HSE06 run on GeBi2Te4, sheet, +2% biaxial strain in its plane finished: theoretical minimum vertical band gap = 0.729 eV
optB86b-vdW run on Mo2SSe3 in P3m1 finished: theoretical minimum vertical band gap = 1.159 eV
PBEsol run on TiZrO4 in R-3m, no. 166, lattice fixed to that of HfZrO4 finished: theoretical minimum vertical band gap = 1.682 eV [experimental value: unstrained TiZrO4 (alloy, Pbcn): band gap = 3.65 eV (diffuse reflectance at room temperature)]
RPBE+SOC run on Hf3ZrSe8, sheet, +1.5% biaxial strain in its plane finished: theoretical minimum vertical band gap = 0.589 eV
PBEsol run on α-V2O5 in Pmmn finished: theoretical minimum vertical band gap = 2.036 eV [experimental value: smallest direct gap = 2.3 eV (powder, diffuse reflectance)]
HSE06 run on Ca2TiSnO6 in Pmm2, no. 25 finished: theoretical minimum vertical band gap = 4.978 eV
HSE06@PBE run on monoclinic WO3 in P2_1/c, no. 14 (remark: doubtful: the cell's symmetry or starting geometry may have kept it from a lower structure) finished: theoretical minimum vertical band gap = 2.793 eV [experimental value: smallest direct gap = 3.5 eV (direct optical gap, photoelectrochemical)]
PBEsol run on rutile SnO2 in P42/mnm finished: theoretical minimum vertical band gap = 0.918 eV [experimental value: band gap = 3.5 eV (rutile)]
PBE run on Zr2Fe2AsI in R3m, no. 160, [1-100]–[0001] shear strain: +1.2% finished: theoretical minimum vertical band gap = 0.554 eV
HSE06@PBE run on Mg2SnGeN4 in Pc, +2% uniaxial strain along [001] finished: theoretical minimum vertical band gap = 2.938 eV
PBE+rVV10L run on Cd2ZnTe3 in I-4m2, no. 119, (001) biaxial strain, ε = -2% finished: theoretical minimum vertical band gap = 0.642 eV
PBE run on BiSbSeTe2, 2D form, εyy = +3.2%, other strain components zero, y in-plane and ⊥ shortest lattice vector finished: theoretical minimum vertical band gap = 0.903 eV
GW (G0W0 from PBEsol) run on GeSnO4 in Cmmm, no. 65, lattice fixed to that of GeTiO4 finished: theoretical minimum vertical band gap = 3.610 eV
PBE run on Ga3PAs2 in P6_3mc, no. 186 finished: theoretical minimum vertical band gap = 0.526 eV
PBE run on InGaSSe, 2D form, ε_biax = +1% in plane finished: theoretical minimum vertical band gap = 1.351 eV
PBEsol run on MoSSe, 2D form finished: theoretical minimum vertical band gap = 1.688 eV
PBEsol+U run on Pb2HfZrO6 in P4/mmm, no. 123 finished: theoretical minimum vertical band gap = 2.331 eV
r²SCAN+D3(BJ) run on InGaSe2, 2D form finished: theoretical minimum vertical band gap = 2.084 eV
LDA+U run on Pb2ZrTiO6 in R3m, no. 160 finished: theoretical minimum vertical band gap = 2.776 eV
HSE06 run on Y2OTe2 in P-6m2, no. 187, uniaxial [0001] strain of -1% finished: theoretical minimum vertical band gap = 1.787 eV
HSE06 run on ScYGa2N4 in Pm finished: theoretical minimum vertical band gap = 3.082 eV
HSE06 run on half-Heusler TiPtGe in F-43m, +1% biaxial strain in the (111) plane, other dimensions held finished: theoretical minimum vertical band gap = 2.511 eV
HSE06 run on YScInN3 in P3m1, no. 156 finished: theoretical minimum vertical band gap = 3.222 eV
HSE03 run on wurtzite MgO in P63mc, +1.5% biaxial strain in the (0001) plane finished: theoretical minimum vertical band gap = 4.567 eV [experimental value: unstrained MgO (rock salt, Fm-3m): band gap = 7.7 eV]
PBE run on Hf4SO7 in P1, no. 1, uniaxial [010] strain of +2% finished: theoretical minimum vertical band gap = 3.426 eV
GW (G0W0 from PBE) run on InGa2P3 in Imm2 finished: theoretical minimum vertical band gap = 2.071 eV
r²SCAN+D3(BJ) run on AlB5N6 in Amm2, no. 38 finished: theoretical minimum vertical band gap = 3.419 eV
HSE06 run on CsCu2Br3 in Cmcm, no. 63 finished: theoretical minimum vertical band gap = 3.149 eV [experimental value: optical gap = 3.89 eV (powder, photoluminescence excitation peak at room temperature)]
PBE run on Al2InGaO6 in R3, no. 146, under 6 GPa finished: theoretical minimum vertical band gap = 3.661 eV
PBEsol run on MgTe in Fm-3m finished: theoretical minimum vertical band gap = 2.280 eV [experimental value: MgTe (zincblende, F-43m): band gap = 3.4 eV (direct, low temperature)]
r²SCAN0 run on HfGe2TiO8 in C2/m finished: theoretical minimum vertical band gap = 4.300 eV
revPBE run on GeSi11 in P-4m2, no. 115, (001) biaxial strain, ε = +2.4% finished: theoretical minimum vertical band gap = 0.373 eV